Calculations on ordered In0.5Ga0.5As [P3m1] (-1.6% biaxial strain parallel to (0001)) with MACE-MPA-0 (machine-learned potential) yield a mean atomic volume of 26.2 Å³/atom. Calculations on Zr3CrN4 [Pm-3m] with PBEsol yield a mean atomic volume of 11.3 Å³/atom. With PBE+rVV10L+U, we obtain for AsCoO3 [P4mm] (under 5 GPa) a mean atomic volume of 10.1 Å³/atom. Calculations on HfGeTi2O8 [Pmm2] with rVV10 yield a mean atomic volume of 11.4 Å³/atom. Calculations on VRuSi [F-43m] with LDA yield a mean atomic volume of 14.9 Å³/atom. With rev-vdW-DF2, we obtain for ordered Ge0.25Sn0.75O [Cm] a mean atomic volume of 17.1 Å³/atom. Calculations on Ga2AlIn3N6 [P31m] (-3% [0001] uniaxial strain) with MACE-MPA-0 (machine-learned potential) yield a mean atomic volume of 13.4 Å³/atom. Calculations on Al3Ga2N4As [R3m] with MACE-MPA-0 (machine-learned potential) yield a mean atomic volume of 13.3 Å³/atom. Calculations on galena (lead(II) sulfide) with PBEsol yield a mean atomic volume of 25.6 Å³/atom. Experiment gives it a volume of 26.06 Å³/atom (250 K, diffraction). With Tersoff (force field), we obtain for SiO2 [Imma] (+0.8% biaxial strain in the (100) plane) a mean atomic volume of 19.9 Å³/atom. In experiments on unstrained SiO2 (P3121), the volume is 12.62 Å³/atom (diffraction). Calculations on Co9Li5As7 [P-6] with PBE yield a mean atomic volume of 13.3 Å³/atom. With PET-OMat-S (machine-learned potential), we obtain for PtCo3Fe4 [P4/mmm] a mean atomic volume of 12.2 Å³/atom. With LAK, we obtain for lithium gallium oxide [P4/mmm] (-0.8% [001] uniaxial strain) a mean atomic volume of 8.5 Å³/atom. In the lab, unstrained LiGaO2 (Pna21) shows a volume of 10.75 Å³/atom (diffraction). Calculations on ordered Ga0.75Al0.25N [P3m1] (+0.8% [0001] uniaxial strain) with GFN1-xTB (tight binding) yield a mean atomic volume of 12.9 Å³/atom. With MACE-MPA-0 (machine-learned potential), we obtain for CaMnAsBi [I4/mmm] (+4.5% biaxial strain parallel to (001)) a mean atomic volume of 26.4 Å³/atom. With PBE, we obtain for Fe3Mn [Pmm2] (+0.8% biaxial strain parallel to (010)) a mean atomic volume of 10.5 Å³/atom.